Bi3SbTe6 [R-3m] was studied in r2SCAN+rVV10, where its cell volume per atom equals 34.5 Å³/atom. A statistically disordered mixed crystal of HfxZr1−xSe2 (x = 0.889) [P-3m1] was studied in r2SCAN+rVV10, where its cell volume per atom equals 25.3 Å³/atom. In the lab, Cu3BaO4 (Cmmm) shows a volume of 14.97 Å³/atom (diffraction). Within DFT-r2SCAN, Cu3BaO4 [Cmmm] is found to have a cell volume per atom of 14.9 Å³/atom. A statistically disordered mixed crystal of InxY1−xN (x = 0.75) [P63mc] was studied in DFT-r2SCAN, where its cell volume per atom equals 16.2 Å³/atom. A random alloy of Ge0.625V0.375S [Pnma] was studied in r2SCAN+rVV10, where its cell volume per atom equals 18.5 Å³/atom. Measurements on Rh3Te2 (Cmcm) find a volume of 17.70 Å³/atom (diffraction). Rh3Te2 [Cmcm] was studied in DFT-r2SCAN, where its cell volume per atom equals 18.0 Å³/atom. Within DFT-r2SCAN, a statistically disordered mixed crystal of (GdxBi1−x)2Sn2O7 (x = 0.375) [Fd-3m] (remark: The cell didn't keep the structure that is given, since the atoms of one kind of site moved 0.27 Å together, so its values are those of a distorted form) is found to have a cell volume per atom of 13.6 Å³/atom. Within DFT-r2SCAN, η-Ti3N2 is found to have a cell volume per atom of 11.2 Å³/atom.